Relaxed structures from a DFT study of Re on In's site in InSb (F-43m)

They can include metastable forms and reference structures, such as a clean host or a free molecule. Learned potentials proposed many of the starting structures, and made any amorphous part.

A periodic cell (In26ReSb27, charge +4), relaxed in r2SCAN+rVV10:
54
Lattice="9.7811 0 -9.7811 0 9.7811 -9.7811 9.7811 9.7811 0" pbc="T T T"
Sb 11.257 11.257 -18.102
Sb 18.053 18.037 -18.073
Sb 14.679 14.655 -17.919
In 13.052 9.795 -16.284
In 13.054 16.31 -16.294
Sb 11.402 8.161 -14.662
Sb 8.157 11.381 -14.663
Sb 14.677 11.462 -14.667
Sb 11.433 14.658 -14.662
Sb 17.923 14.661 -14.671
Sb 14.671 17.932 -14.67
In 13.043 6.536 -13.048
In 9.772 9.787 -13.019
In 16.303 9.79 -13.045
In 13.025 13.053 -13.008
In 16.289 16.304 -13.047
Sb 11.393 4.92 -11.401
Sb 8.132 8.129 -11.427
Sb 14.658 8.154 -11.412
Sb 4.902 11.395 -11.402
Sb 11.405 11.381 -11.407
Sb 8.158 14.631 -11.402
Sb 14.671 14.657 -11.411
Sb 18.08 11.264 -11.255
Sb 11.296 18.04 -11.268
In 9.776 6.574 -9.783
In 6.537 9.789 -9.789
In 13.02 9.784 -9.776
In 9.78 13.023 -9.781
Re 9.779 19.53 -9.783
In 6.522 3.283 -9.738
In 3.27 6.528 -9.737
Sb 8.165 4.915 -8.164
Sb 4.902 8.16 -8.15
Sb 8.153 11.38 -8.156
Sb 14.656 11.386 -8.165
Sb 11.399 14.633 -8.165
Sb 11.423 8.123 -8.138
In 6.518 0.025 -6.523
In 3.272 3.277 -6.495
In 9.732 3.3 -6.495
In 0.039 6.525 -6.513
In 6.518 6.534 -6.514
In 9.785 9.783 -6.541
In 6.553 13.055 -6.54
Sb 4.887 4.898 -4.892
Sb 8.157 8.15 -4.899
Sb 11.399 11.376 -4.902
In 3.264 0.028 -3.256
In 0.049 3.286 -3.269
In 6.508 3.283 -3.286
In 9.75 6.527 -3.258
In 3.267 3.301 -0.043
In 6.516 6.53 -0.039

A periodic cell (In26ReSb27, charge +4, atomic moments summing to 1.7 μB), relaxed in r2SCAN+rVV10:
54
Lattice="9.7811 0 -9.7811 0 9.7811 -9.7811 9.7811 9.7811 0" pbc="T T T"
Sb 11.263 11.288 -18.089
Sb 18.038 18.026 -18.04
Sb 14.676 14.648 -17.924
In 13.038 9.805 -16.305
In 13.049 16.305 -16.292
Sb 11.409 8.158 -14.667
Sb 8.147 11.395 -14.66
Sb 14.675 11.442 -14.669
Sb 11.418 14.648 -14.668
Sb 17.934 14.652 -14.67
Sb 14.672 17.924 -14.67
In 13.046 6.54 -13.047
In 9.767 9.793 -13.033
In 16.313 9.804 -13.029
In 13.022 13.056 -13.014
In 16.294 16.299 -13.05
Sb 11.402 4.917 -11.405
Sb 8.133 8.124 -11.426
Sb 14.664 8.153 -11.411
Sb 4.904 11.398 -11.414
Sb 11.403 11.372 -11.409
Sb 8.16 14.634 -11.405
Sb 14.671 14.65 -11.411
Sb 18.074 11.301 -11.26
Sb 11.314 18.027 -11.295
In 9.776 6.568 -9.782
In 6.53 9.797 -9.794
In 13.027 9.794 -9.77
In 9.781 13.033 -9.782
Re 9.777 19.518 -9.785
In 6.518 3.277 -9.723
In 3.271 6.519 -9.731
Sb 8.158 4.915 -8.156
Sb 4.898 8.159 -8.15
Sb 8.156 11.373 -8.157
Sb 11.402 14.633 -8.159
Sb 11.423 8.119 -8.14
Sb 14.653 11.393 -8.15
In 6.516 0.033 -6.519
In 3.272 3.28 -6.504
In 9.732 3.281 -6.514
In 0.044 6.522 -6.515
In 6.516 6.54 -6.514
In 9.791 9.792 -6.53
In 6.551 13.058 -6.537
Sb 4.888 4.896 -4.892
Sb 8.153 8.152 -4.894
Sb 11.41 11.391 -4.903
In 3.264 0.035 -3.261
In 0.053 3.274 -3.259
In 6.509 3.285 -3.275
In 9.748 6.528 -3.26
In 3.265 3.286 -0.052
In 6.515 6.524 -0.04

A periodic cell (In26ReSb27, charge +2, atomic moments summing to 1.7 μB), relaxed in r2SCAN+rVV10:
54
Lattice="9.7811 0 -9.7811 0 9.7811 -9.7811 9.7811 9.7811 0" pbc="T T T"
Sb 11.248 11.273 -18.105
Sb 18.015 18.029 -18.017
Sb 14.671 14.663 -17.919
In 13.043 9.786 -16.301
Sb 11.416 8.167 -14.66
Sb 8.164 11.399 -14.652
Sb 14.673 11.465 -14.669
Sb 11.422 14.665 -14.67
Sb 17.925 14.664 -14.67
Sb 14.671 17.919 -14.672
In 6.521 6.518 -13.04
In 9.782 9.769 -13.02
In 16.306 9.785 -13.034
In 13.018 13.037 -13.015
Sb 11.405 4.922 -11.406
Sb 8.141 8.145 -11.42
Sb 14.659 8.167 -11.411
Sb 4.915 11.4 -11.4
Sb 11.406 11.398 -11.408
Sb 8.164 14.65 -11.4
Sb 14.673 14.663 -11.419
Sb 11.334 18.032 -11.319
Sb 18.087 11.286 -11.245
In 9.778 6.556 -9.784
In 6.545 9.772 -9.779
In 13.016 9.768 -9.781
In 9.78 13.01 -9.782
Re 9.775 19.487 -9.784
In 6.516 3.277 -9.723
In 3.272 6.522 -9.73
Sb 8.157 4.922 -8.157
Sb 8.155 11.4 -8.153
Sb 14.645 11.396 -8.164
Sb 11.396 14.648 -8.165
Sb 11.415 8.141 -8.145
Sb 4.904 8.168 -8.147
In 6.508 0.056 -6.507
In 3.265 3.278 -6.511
In 9.734 3.279 -6.517
In 0.046 6.524 -6.51
In 6.508 6.527 -6.502
In 13.04 6.52 -6.522
In 9.779 9.767 -6.542
In 6.547 13.037 -6.54
Sb 4.89 4.886 -4.891
Sb 8.148 8.166 -4.898
Sb 11.397 11.396 -4.912
In 3.276 0.056 -3.271
In 0.051 3.275 -3.259
In 6.518 3.279 -3.268
In 3.279 6.527 -3.273
In 9.745 6.527 -3.263
In 3.267 3.28 -0.053
In 6.515 6.521 -0.043

A periodic cell (In26ReSb27), relaxed in r2SCAN+rVV10:
54
Lattice="9.7811 0 -9.7811 0 9.7811 -9.7811 9.7811 9.7811 0" pbc="T T T"
Sb 11.265 11.274 -18.078
Sb 18.044 18.051 -18.049
Sb 14.668 14.66 -17.937
In 9.778 6.551 -16.316
In 13.02 9.807 -16.325
In 13.048 16.293 -16.297
Sb 11.417 8.161 -14.672
Sb 8.151 11.41 -14.663
Sb 14.674 11.437 -14.669
Sb 11.407 14.659 -14.678
Sb 17.937 14.664 -14.668
Sb 14.67 17.937 -14.672
In 9.781 9.776 -13.037
In 16.326 9.8 -13.016
In 13.033 13.045 -13.032
In 9.792 16.326 -13.024
In 16.296 16.294 -13.045
Sb 11.413 4.9 -11.414
Sb 8.147 8.143 -11.416
Sb 14.668 8.158 -11.414
Sb 4.902 11.411 -11.407
Sb 11.407 11.407 -11.409
Sb 8.16 14.677 -11.406
Sb 14.672 14.663 -11.405
Sb 18.075 11.276 -11.266
Sb 11.3 18.051 -11.295
In 6.544 3.236 -9.773
In 9.781 6.526 -9.78
In 16.32 6.546 -9.779
In 3.245 6.551 -9.776
In 6.529 9.776 -9.78
In 13.035 9.775 -9.778
In 9.783 13.041 -9.778
Re 9.779 19.518 -9.783
Sb 8.146 4.899 -8.151
Sb 8.156 11.407 -8.151
Sb 14.659 11.41 -8.152
Sb 11.405 14.679 -8.154
Sb 11.413 8.142 -8.146
Sb 4.895 8.161 -8.144
In 9.772 3.236 -6.55
In 6.538 0.012 -6.539
In 3.257 3.276 -6.521
In 6.518 6.527 -6.51
In 9.784 9.775 -6.52
In 6.532 13.046 -6.527
Sb 4.891 4.888 -4.89
Sb 8.149 8.157 -4.888
Sb 11.409 11.411 -4.897
In 6.527 3.276 -3.254
In 3.268 6.527 -3.267
In 3.246 0.014 -3.239
In 0.006 3.238 -3.231
In 3.232 3.237 -0.007

A periodic cell (In26ReSb27, atomic moments summing to 1.5 μB), relaxed in r2SCAN+rVV10:
54
Lattice="9.7811 0 -9.7811 0 9.7811 -9.7811 9.7811 9.7811 0" pbc="T T T"
Sb 18.097 18.054 -18.099
Sb 11.323 11.254 -17.994
Sb 14.669 14.676 -17.934
In 16.351 19.546 -16.352
In 9.791 6.556 -16.317
In 13.058 9.783 -16.283
In 9.775 13.033 -16.295
In 13.058 16.309 -16.291
Sb 11.421 8.152 -14.659
Sb 8.148 11.399 -14.67
Sb 14.669 11.436 -14.672
Sb 11.421 14.679 -14.668
Sb 17.928 14.676 -14.674
Sb 14.673 17.963 -14.669
In 9.784 9.78 -13.033
In 13.041 13.048 -13.031
In 16.288 16.305 -13.049
In 12.993 19.548 -12.989
Sb 11.407 4.876 -11.395
Sb 8.147 8.145 -11.415
Sb 14.67 8.153 -11.411
Sb 4.892 11.404 -11.415
Sb 11.41 11.412 -11.408
Sb 8.15 14.678 -11.414
Sb 14.674 14.674 -11.403
Sb 18.022 11.234 -11.345
Sb 11.237 18.057 -11.254
Re 9.783 0.071 -9.777
In 9.781 6.527 -9.779
In 3.229 6.561 -9.782
In 16.329 6.553 -9.775
In 6.526 9.781 -9.781
In 13.038 9.78 -9.781
In 3.248 13.01 -9.772
In 9.778 13.046 -9.783
In 16.321 13.005 -9.782
Sb 8.157 4.876 -8.163
Sb 4.895 8.153 -8.15
Sb 8.15 11.413 -8.153
Sb 11.407 14.675 -8.153
Sb 11.415 8.146 -8.147
Sb 14.667 11.403 -8.146
In 3.257 3.275 -6.516
In 6.521 6.512 -6.527
In 9.778 9.778 -6.527
In 6.522 13.048 -6.527
Sb 4.891 4.891 -4.889
Sb 8.143 8.15 -4.901
Sb 11.414 11.399 -4.895
In 0.014 3.246 -3.256
In 6.526 3.269 -3.262
In 6.503 9.782 -3.281
In 3.264 6.513 -3.248
In 9.779 6.55 -3.245

A periodic cell (In26ReSb27, charge -2), relaxed in r2SCAN+rVV10:
54
Lattice="9.7811 0 -9.7811 0 9.7811 -9.7811 9.7811 9.7811 0" pbc="T T T"
In 13.011 12.979 -19.517
In 16.357 16.362 -19.524
Sb 18.153 18.136 -18.2
Sb 14.663 14.683 -17.958
Sb 11.371 11.23 -17.949
In 19.491 16.369 -16.39
In 16.379 19.5 -16.396
In 9.816 12.989 -16.314
In 16.286 13.065 -16.307
In 13.061 16.293 -16.286
Sb 11.394 8.113 -14.685
Sb 8.131 11.395 -14.687
Sb 14.654 11.429 -14.688
Sb 11.4 14.681 -14.676
Sb 17.939 14.68 -14.68
Sb 14.665 17.984 -14.678
In 9.779 9.774 -13.055
In 16.268 16.29 -13.069
In 13.01 6.489 -13.029
In 6.515 13.026 -13.037
In 19.492 12.96 -13.024
In 13.043 13.063 -13.047
In 9.823 16.357 -12.994
In 12.944 19.502 -12.968
Sb 11.388 4.821 -11.416
Sb 8.143 8.128 -11.42
Sb 14.665 8.123 -11.426
Sb 17.989 11.155 -11.371
Sb 4.866 11.392 -11.422
Sb 11.405 11.411 -11.417
Sb 8.13 14.69 -11.434
Sb 14.667 14.68 -11.389
Sb 11.138 18.135 -11.199
In 16.331 12.947 -9.856
Re 9.8 0.18 -9.765
In 9.774 6.48 -9.784
In 6.508 9.772 -9.783
In 13.045 9.77 -9.788
In 9.771 13.07 -9.79
In 12.945 16.372 -9.85
Sb 8.143 4.818 -8.174
Sb 4.876 8.113 -8.169
Sb 11.403 8.13 -8.155
Sb 8.143 11.413 -8.156
Sb 14.676 11.399 -8.151
Sb 11.41 14.691 -8.149
In 6.531 6.487 -6.554
In 3.291 9.743 -6.489
In 9.771 9.773 -6.515
In 13.033 13.039 -6.536
Sb 4.885 4.881 -4.895
Sb 8.135 8.119 -4.9
Sb 11.414 11.404 -4.892
In 6.472 9.769 -3.312

A periodic cell (In26ReSb27, charge -2, atomic moments summing to 1.4 μB), relaxed in r2SCAN+rVV10:
54
Lattice="9.7811 0 -9.7811 0 9.7811 -9.7811 9.7811 9.7811 0" pbc="T T T"
In 13.014 13.015 -19.513
In 16.356 16.329 -19.517
Sb 18.139 18.042 -18.132
Sb 11.294 11.294 -18.04
Sb 14.671 14.68 -17.93
In 16.397 19.516 -16.394
In 13.008 9.832 -16.331
In 9.828 13.02 -16.324
In 16.292 13.046 -16.29
In 13.077 16.313 -16.271
In 19.522 16.329 -16.348
Sb 11.412 8.142 -14.695
Sb 8.154 11.411 -14.69
Sb 14.675 11.404 -14.667
Sb 11.421 14.68 -14.673
Sb 17.923 14.689 -14.672
Sb 14.67 18.023 -14.672
In 9.783 9.771 -13.056
In 16.267 16.317 -13.071
In 13.039 6.535 -13.032
In 16.341 9.825 -13.006
In 6.519 13.025 -13.039
In 13.055 13.046 -13.048
In 19.511 13.024 -13.021
In 9.828 16.324 -12.995
In 12.943 19.517 -12.95
Sb 11.416 4.869 -11.418
Sb 8.147 8.137 -11.414
Sb 14.7 8.141 -11.407
Sb 4.868 11.406 -11.407
Sb 11.413 11.405 -11.412
Sb 8.142 14.671 -11.422
Sb 14.669 14.687 -11.412
Sb 18.051 11.295 -11.303
Sb 11.199 18.044 -11.213
Re 9.779 0.054 -9.781
In 9.781 6.493 -9.78
In 6.506 9.771 -9.777
In 13.058 9.77 -9.782
In 16.328 13.016 -9.833
In 9.784 13.059 -9.776
In 12.986 16.335 -9.822
Sb 4.863 8.144 -8.151
Sb 14.694 11.409 -8.157
Sb 8.141 4.869 -8.146
Sb 11.414 8.136 -8.148
Sb 8.149 11.406 -8.147
Sb 11.427 14.672 -8.134
In 6.526 6.536 -6.525
In 9.78 9.77 -6.503
In 13.049 13.022 -6.516
Sb 4.891 4.892 -4.889
Sb 8.153 8.138 -4.864
Sb 11.404 11.413 -4.871

A periodic cell (In26ReSb27, charge -4), relaxed in r2SCAN+rVV10:
54
Lattice="9.7811 0 -9.7811 0 9.7811 -9.7811 9.7811 9.7811 0" pbc="T T T"
In 13.022 13.001 -19.484
In 16.421 16.398 -19.427
Sb 18.254 18.19 -18.183
Sb 11.394 11.291 -17.934
Sb 14.681 14.698 -17.936
In 19.477 16.365 -16.383
In 16.414 19.485 -16.411
In 13.072 9.809 -16.257
In 9.843 13.003 -16.315
In 16.277 13.06 -16.284
In 13.078 16.301 -16.272
Sb 11.411 8.111 -14.68
Sb 8.139 11.414 -14.683
Sb 11.417 14.69 -14.671
Sb 17.928 14.697 -14.677
Sb 14.672 18.029 -14.671
Sb 14.715 11.42 -14.63
In 9.79 9.773 -13.06
In 13.061 13.056 -13.065
In 16.253 16.289 -13.08
In 13.015 6.509 -12.982
In 19.457 12.963 -13.04
In 6.543 13.058 -13.01
In 9.922 16.385 -12.934
In 12.931 19.491 -12.936
Sb 11.384 4.799 -11.41
Sb 8.139 8.132 -11.419
Sb 14.71 8.114 -11.378
Sb 4.871 11.414 -11.414
Sb 11.41 11.427 -11.411
Sb 8.148 14.75 -11.416
Sb 14.657 14.697 -11.403
Sb 18.034 11.224 -11.326
Sb 11.151 18.19 -11.109
In 16.313 12.959 -9.896
In 12.951 16.375 -9.861
In 9.775 6.468 -9.786
In 6.499 9.775 -9.768
In 13.059 9.774 -9.788
In 9.782 13.11 -9.779
Re 9.83 0.27 -9.737
Sb 8.145 4.802 -8.18
Sb 11.408 8.133 -8.152
Sb 4.873 8.119 -8.145
Sb 8.151 11.428 -8.15
Sb 14.698 11.408 -8.146
Sb 11.44 14.711 -8.12
In 3.275 3.258 -6.518
In 6.572 6.511 -6.548
In 9.773 9.776 -6.499
Sb 4.903 4.911 -4.876
Sb 8.186 8.109 -4.855
Sb 11.424 11.415 -4.874
In 6.555 9.788 -3.232

A periodic cell (In26ReSb27, charge -3, atomic moments summing to 0.7 μB), relaxed in r2SCAN+rVV10:
54
Lattice="9.7811 0 -9.7811 0 9.7811 -9.7811 9.7811 9.7811 0" pbc="T T T"
In 13.009 12.977 -19.496
In 16.374 16.362 -19.491
Sb 18.189 18.135 -18.215
Sb 11.357 11.249 -17.965
Sb 14.662 14.683 -17.951
In 19.464 16.36 -16.397
In 16.401 19.479 -16.417
In 9.838 12.987 -16.32
In 16.277 13.061 -16.297
In 13.07 16.295 -16.278
Sb 11.391 8.103 -14.698
Sb 8.134 11.396 -14.697
Sb 14.662 11.415 -14.681
Sb 11.408 14.68 -14.679
Sb 17.926 14.685 -14.678
Sb 14.665 18.01 -14.676
In 9.783 9.767 -13.064
In 13.053 13.059 -13.057
In 16.257 16.291 -13.077
In 13.003 6.493 -13.019
In 6.517 13.021 -13.034
In 19.467 12.963 -13.033
In 9.854 16.354 -12.979
In 12.92 19.482 -12.948
Sb 11.387 4.803 -11.418
Sb 8.142 8.126 -11.421
Sb 14.681 8.112 -11.419
Sb 17.998 11.196 -11.365
Sb 4.855 11.391 -11.421
Sb 11.405 11.413 -11.418
Sb 8.127 14.699 -11.436
Sb 14.665 14.685 -11.4
Sb 11.118 18.134 -11.168
In 16.325 12.951 -9.881
In 12.935 16.366 -9.877
Re 9.794 0.204 -9.771
In 9.774 6.465 -9.788
In 6.497 9.766 -9.779
In 13.051 9.764 -9.794
In 9.773 13.083 -9.787
Sb 8.142 4.804 -8.176
Sb 4.858 8.107 -8.17
Sb 11.402 8.124 -8.157
Sb 8.14 11.414 -8.156
Sb 14.686 11.397 -8.156
Sb 11.417 14.7 -8.142
In 6.538 6.493 -6.563
In 3.268 9.772 -6.506
In 9.766 9.767 -6.51
In 13.032 13.03 -6.539
Sb 4.885 4.883 -4.895
Sb 8.143 8.107 -4.885
Sb 11.409 11.403 -4.884
In 6.5 9.784 -3.287

A periodic cell (In26ReSb27, charge -1, atomic moments summing to 0.7 μB), relaxed in r2SCAN+rVV10:
54
Lattice="9.7811 0 -9.7811 0 9.7811 -9.7811 9.7811 9.7811 0" pbc="T T T"
In 13.018 13.003 -19.537
In 16.342 16.344 -19.536
Sb 18.104 18.082 -18.118
Sb 11.326 11.26 -18.007
Sb 14.671 14.675 -17.94
In 16.357 19.536 -16.359
In 13.048 9.79 -16.295
In 9.803 13.007 -16.32
In 16.302 13.056 -16.3
In 13.058 16.299 -16.287
In 19.534 16.35 -16.344
Sb 11.412 8.145 -14.676
Sb 8.143 11.409 -14.677
Sb 14.67 11.43 -14.673
Sb 11.408 14.674 -14.673
Sb 17.941 14.675 -14.67
Sb 14.671 17.968 -14.671
In 16.284 16.297 -13.054
In 13.037 6.518 -13.033
In 9.78 9.781 -13.047
In 16.296 9.793 -13.047
In 6.525 13.048 -13.035
In 19.538 12.998 -13.012
In 13.042 13.054 -13.039
In 9.812 16.342 -13.006
In 12.986 19.537 -12.983
Sb 11.409 4.867 -11.409
Sb 8.148 8.141 -11.416
Sb 14.676 8.146 -11.413
Sb 4.887 11.408 -11.413
Sb 11.408 11.411 -11.41
Sb 8.15 14.686 -11.415
Sb 14.672 14.672 -11.396
Sb 18.027 11.229 -11.322
Sb 11.225 18.081 -11.241
Re 9.791 0.069 -9.772
In 9.781 6.509 -9.78
In 6.522 9.78 -9.78
In 13.045 9.778 -9.78
In 16.333 12.992 -9.804
In 9.782 13.058 -9.779
In 12.997 16.351 -9.805
Sb 8.151 4.867 -8.155
Sb 4.889 8.147 -8.151
Sb 11.412 8.142 -8.147
Sb 8.152 11.414 -8.149
Sb 14.673 11.408 -8.147
Sb 11.414 14.685 -8.146
In 3.259 3.267 -6.52
In 6.529 6.519 -6.525
In 9.782 9.78 -6.512
Sb 4.891 4.892 -4.889
Sb 8.149 8.145 -4.885
Sb 11.416 11.41 -4.885

A periodic cell (In26ReSb27, charge -1, atomic moments summing to 2.3 μB), relaxed in r2SCAN+rVV10:
54
Lattice="9.7811 0 -9.7811 0 9.7811 -9.7811 9.7811 9.7811 0" pbc="T T T"
In 13.015 13.029 -19.533
Sb 18.144 17.971 -18.108
Sb 11.275 11.319 -18.033
Sb 14.664 14.679 -17.924
In 16.408 19.513 -16.4
In 12.998 9.836 -16.338
In 16.287 13.035 -16.298
In 9.801 13.056 -16.304
In 13.077 16.327 -16.275
Sb 11.421 8.154 -14.682
Sb 8.156 11.407 -14.694
Sb 14.669 11.399 -14.672
Sb 11.437 14.685 -14.671
Sb 17.902 14.689 -14.675
Sb 14.671 18.022 -14.672
In 9.782 9.777 -13.05
In 6.509 13.018 -13.051
In 16.266 16.33 -13.065
In 9.766 3.285 -13.042
In 13.057 6.545 -13.032
In 16.342 9.832 -13.007
In 13.053 13.035 -13.044
In 9.787 16.296 -13.023
In 12.935 19.514 -12.943
Sb 11.419 4.897 -11.411
Sb 8.144 8.147 -11.416
Sb 14.705 8.155 -11.403
Sb 4.86 11.404 -11.408
Sb 11.414 11.403 -11.412
Sb 8.135 14.649 -11.423
Sb 14.675 14.681 -11.42
Sb 18.059 11.332 -11.326
Sb 11.212 17.972 -11.227
Re 9.772 0.029 -9.79
In 9.782 6.523 -9.779
In 6.505 9.776 -9.781
In 13.057 9.777 -9.779
In 9.782 13.042 -9.78
In 16.328 13.035 -9.807
In 6.56 16.308 -9.756
In 13.009 16.307 -9.79
Sb 4.862 8.156 -8.151
Sb 8.145 11.404 -8.15
Sb 14.703 11.405 -8.156
Sb 8.145 4.895 -8.148
Sb 11.417 8.148 -8.145
Sb 11.427 14.645 -8.134
In 3.276 3.235 -6.505
In 6.515 6.543 -6.521
In 9.778 9.776 -6.51
In 9.787 16.297 -6.528
Sb 4.891 4.893 -4.889
Sb 8.148 8.151 -4.872
Sb 11.401 11.408 -4.868

A periodic cell (In26ReSb27, charge +1, atomic moments summing to 0.8 μB), relaxed in r2SCAN+rVV10:
54
Lattice="9.7811 0 -9.7811 0 9.7811 -9.7811 9.7811 9.7811 0" pbc="T T T"
Sb 11.261 11.266 -18.075
Sb 18.042 18.037 -18.026
Sb 14.671 14.665 -17.925
In 13.033 9.801 -16.309
In 13.051 16.305 -16.295
Sb 11.428 8.168 -14.655
Sb 8.158 11.403 -14.655
Sb 14.681 11.448 -14.662
Sb 11.426 14.67 -14.662
Sb 17.93 14.666 -14.67
Sb 14.675 17.937 -14.666
In 9.783 9.774 -13.025
In 16.331 9.802 -13.013
In 13.036 13.039 -13.016
In 16.299 16.299 -13.041
Sb 11.417 4.917 -11.401
Sb 8.145 8.145 -11.416
Sb 14.671 8.171 -11.406
Sb 4.91 11.413 -11.405
Sb 11.408 11.405 -11.406
Sb 8.162 14.672 -11.397
Sb 14.681 14.663 -11.405
Sb 18.097 11.278 -11.257
Sb 11.318 18.038 -11.298
In 3.264 6.541 -9.751
In 9.783 6.546 -9.78
In 6.535 9.776 -9.782
In 13.03 9.778 -9.775
In 9.78 13.027 -9.78
Re 9.782 19.509 -9.776
In 6.541 3.255 -9.742
Sb 8.157 4.915 -8.151
Sb 8.155 11.403 -8.154
Sb 14.654 11.41 -8.15
Sb 11.402 14.668 -8.163
Sb 11.418 8.145 -8.143
Sb 4.904 8.168 -8.14
In 6.531 0.028 -6.529
In 3.252 3.286 -6.511
In 9.751 3.272 -6.515
In 0.04 6.538 -6.511
In 6.514 6.528 -6.504
In 9.782 9.774 -6.532
In 6.539 13.039 -6.533
Sb 4.892 4.89 -4.889
Sb 8.146 8.168 -4.894
Sb 11.407 11.399 -4.901
In 0.049 3.273 -3.253
In 6.532 3.286 -3.261
In 3.285 6.531 -3.26
In 9.761 6.542 -3.254
In 3.256 0.027 -3.24
In 3.249 3.256 -0.022
In 6.532 6.543 -0.01

A periodic cell (In26ReSb27, charge +1, atomic moments summing to 2.4 μB), relaxed in r2SCAN+rVV10:
54
Lattice="9.7811 0 -9.7811 0 9.7811 -9.7811 9.7811 9.7811 0" pbc="T T T"
Sb 18.042 18.054 -18.057
Sb 11.33 11.241 -18.01
Sb 14.675 14.68 -17.928
In 9.804 6.554 -16.31
In 13.077 9.782 -16.265
In 9.78 13.031 -16.299
Sb 11.421 8.157 -14.658
Sb 8.165 11.404 -14.653
Sb 14.672 11.462 -14.67
Sb 11.418 14.679 -14.666
Sb 17.933 14.677 -14.673
Sb 14.672 17.934 -14.67
In 6.519 6.52 -13.04
In 9.787 9.77 -13.022
In 13.03 13.053 -13.024
Sb 11.4 4.876 -11.396
Sb 8.15 8.141 -11.412
Sb 14.657 8.154 -11.422
Sb 4.909 11.403 -11.396
Sb 11.407 11.411 -11.411
Sb 8.159 14.671 -11.406
Sb 14.671 14.675 -11.407
Sb 18.013 11.227 -11.332
Sb 11.29 18.053 -11.298
Re 9.784 0.027 -9.779
In 6.532 3.242 -9.762
In 9.78 6.526 -9.78
In 3.251 6.553 -9.751
In 6.54 9.77 -9.774
In 13.021 9.768 -9.79
In 3.26 13.03 -9.785
In 9.776 13.029 -9.783
Sb 8.166 4.875 -8.159
Sb 11.411 8.141 -8.151
Sb 8.149 11.41 -8.151
Sb 14.649 11.398 -8.165
Sb 11.398 14.667 -8.161
Sb 4.905 8.158 -8.139
In 6.531 0.046 -6.526
In 3.263 3.279 -6.519
In 6.524 6.506 -6.521
In 13.044 6.524 -6.519
In 9.772 9.768 -6.539
In 6.535 13.053 -6.532
Sb 4.89 4.887 -4.891
Sb 8.14 8.154 -4.904
Sb 11.398 11.4 -4.913
In 3.254 0.047 -3.251
In 0.015 3.245 -3.253
In 6.52 3.276 -3.26
In 3.258 6.506 -3.257
In 9.765 6.549 -3.255
In 6.486 9.779 -3.296
In 6.528 6.548 -0.022

A periodic cell (In63ReSb64, charge -1, atomic moments summing to 0.7 μB), relaxed in r2SCAN+rVV10:
128
Lattice="-13.0415 0 13.0415 0 13.0415 13.0415 -13.0415 13.0415 0" pbc="T T T"
Sb -4.891 4.889 4.888
Sb -8.152 8.152 4.889
Sb -11.408 11.408 4.877
Sb -14.674 14.67 4.88
In -3.256 3.256 6.514
In -6.521 6.522 6.52
In -9.789 9.783 6.516
In -13.036 13.041 6.5
Sb -14.665 11.416 8.144
Sb -8.149 11.409 8.147
Sb -17.935 14.673 8.149
Sb -11.414 14.673 8.144
Sb -14.672 17.937 8.146
Sb -8.152 4.889 8.151
Sb -11.41 8.143 8.152
Sb -4.89 8.152 8.151
In -9.794 6.501 9.79
In -13.045 9.776 9.778
In -6.52 9.783 9.786
In -16.302 13.038 9.778
In -9.779 13.045 9.775
In -19.57 16.296 9.788
In -13.037 16.308 9.778
In -16.295 19.571 9.787
Sb -11.414 4.858 11.417
Sb -14.668 8.14 11.414
Sb -8.154 8.142 11.409
Sb -17.935 11.415 11.415
Sb -11.409 11.41 11.408
Sb -4.881 11.407 11.406
Sb -21.204 14.668 11.412
Sb -14.672 14.677 11.409
Sb -8.147 14.672 11.411
Sb -17.935 17.936 11.41
Sb -11.414 17.944 11.414
Sb -14.673 21.211 11.408
Re -13.047 0.085 13.036
In -13.042 6.493 13.041
In -16.303 9.775 13.038
In -9.781 9.775 13.044
In -19.578 13.041 13.046
In -13.042 13.042 13.041
In -6.506 13.039 13.035
In -3.22 16.24 13.019
In -16.302 16.308 13.046
In -9.779 16.308 13.037
In -13.04 19.59 13.042
In -22.866 16.24 13.07
In -19.56 19.566 13.052
In -16.242 22.886 13.063
Sb -14.485 24.622 14.495
Sb -24.541 14.492 14.588
Sb -14.666 4.858 14.668
Sb -17.931 8.143 14.673
Sb -11.416 8.14 14.668
Sb -21.205 11.409 14.674
Sb -14.674 11.41 14.674
Sb -8.148 11.414 14.668
Sb -17.935 14.673 14.671
Sb -11.41 14.676 14.673
Sb -4.883 14.666 14.675
Sb -21.212 17.914 14.662
Sb -14.667 17.944 14.669
Sb -8.148 17.938 14.672
Sb -17.909 21.221 14.659
Sb -11.409 21.213 14.675
In -13.068 22.88 16.249
In -16.236 26.06 16.235
In -16.292 6.502 16.289
In -19.567 9.784 16.294
In -13.038 9.776 16.303
In -16.305 13.046 16.307
In -9.781 13.039 16.304
In -22.818 13.054 16.306
In -26.056 16.242 16.261
In -19.563 16.309 16.304
In -13.045 16.308 16.304
In -6.516 16.297 16.294
In -22.819 19.557 16.305
In -16.299 19.577 16.301
In -9.79 19.572 16.293
In -19.552 22.827 16.302
Sb -14.674 8.142 17.928
Sb -17.935 11.409 17.934
Sb -11.417 11.415 17.939
Sb -21.187 14.68 17.936
Sb -14.669 14.673 17.938
Sb -8.149 14.673 17.934
Sb -24.461 17.914 17.913
Sb -17.926 17.942 17.929
Sb -11.41 17.939 17.936
Sb -21.19 21.201 17.933
Sb -14.662 21.217 17.915
Sb -17.905 24.472 17.906
In -16.296 9.783 19.563
In -19.561 13.049 19.563
In -13.047 13.041 19.581
In -22.819 16.308 19.561
In -16.302 16.308 19.566
In -9.788 16.298 19.567
In -26.071 19.566 19.563
In -19.561 19.567 19.563
In -13.055 19.563 19.562
In -22.821 22.828 19.571
In -16.303 22.825 19.554
In -19.562 26.074 19.562
Sb -14.676 11.405 21.203
Sb -17.932 14.679 21.192
Sb -11.406 14.668 21.201
Sb -21.194 17.942 21.198
Sb -14.664 17.914 21.213
Sb -24.463 21.22 21.214
Sb -17.932 21.2 21.193
Sb -21.218 24.473 21.22
In -16.303 13.053 22.82
In -19.558 16.308 22.822
In -22.822 19.577 22.825
In -16.306 19.555 22.82
In -19.571 22.826 22.822
In -13.064 16.246 22.859
In -26.057 22.884 22.88
In -22.889 26.061 22.889
Sb -14.585 14.509 24.533
Sb -17.909 17.911 24.462
Sb -21.209 21.217 24.463
Sb -24.631 24.623 24.638
In -19.561 19.562 26.07
In -22.878 22.881 26.058
